SevenNet-0 (machine-learned potential) gives Pd_Li[0] in H4 Li2 Pd1 (space group I4/mmm) (28-atom host supercell, chemical potentials taken from the elemental phases) a formation energy E_f of 0.56 eV.
GGA-PBEsol gives Oᵢ[0] in Ag (metallic silver) (27-atom host supercell, chemical potentials taken from the elemental phases) a formation energy E_f of 0.62 eV.
SevenNet-l3i5 (machine-learned potential) gives Hf1 N8 Pb1 Si4 (space group P1) a volume per atom of 11.4 Å³/atom.
GGA-PBE gives Al1 As3 In2 (space group Cc) a calculated VBM–CBM gap of 0.19 eV.
WC gives the (110) surface of B2 LuAu (space group Pm-3m) (5.0 Å film) (remark: doubtful: it includes the strain energy of another functional's geometry) a specific surface energy of 1.18 J/m2.
LDA gives an atomically thin sheet of Ge1 S2 Se2 Sn1 (space group C2/m) (number of layers: 1) an EA of 5.68 eV.
r2SCAN+SOC predicts that Vac_C[0] (next to 3 Ta and 3 Zr) in C3 Ta2 Zr1 (space group P-3m1) (24-atom supercell) has an average DOS within approximately ±0.4 eV of the Fermi level of 0.295 states/eV per atom.
GGA-PBEsol predicts that Br1 K1 O3 (space group R3m) has an orientationally averaged effective hole mass (harmonic average) of 1.362 m_0.
HSE06@PBE predicts that the (010) surface of BaSeS (space group Cc) (4.9 Å film) has an EA of 3.16 eV.
In the lab, AlN (P63mc) shows a volume of 10.43 Å³/atom (diffraction). RPBE predicts that AlN (aluminium nitride) (space group F-43m) has a volume per atom of 10.8 Å³/atom.
GGA-PBE gives an In1 N3 Sc1 Y1(11-20) slab (space group P3m1) (t_film = 5.0 Å) an ionisation energy of 3.57 eV.
PET-OMat-S (machine-learned potential) predicts that Cs2SnBr5Cl (space group I4mm) has a volume per atom of 39.1 Å³/atom.
GGA-PBEsol gives a neutral Si vacancy (next to 4 Si) in Sn3Si5 (space group P-43m) (32-atom cell) a mean radial displacement of the defect's first coordination shell (positive outward) of -0.593 Å and a maximum host-atom displacement Δr_max of 0.593 Å.
In the lab, SnSSe (alloy, P-3m1) shows a band gap of 1.59 eV (nanostructure, diffuse reflectance). r2SCAN+D3(BJ) predicts that 1T-SnSSe (ε_biaxial = +0.75%, strain plane (0001)) has a calculated max. energy gap near EF of 1.202 eV and a calculated gap between the highest occupied and lowest unoccupied levels of 1.202 eV.
GGA-PBEsol gives C_N (next to 1 In and 5 Sc) in In1 N6 Sc5 (space group C2/m) (1-in-12 replacement) a substitution energy E_sub of 3.85 eV.
HSE06@PBE predicts that a (100) film of Ga2PAs (about 8 Å thick ({11-20} on the underlying hexagonal axes), with N for the outermost As) has a calculated VBM–CBM gap of 2.07 eV.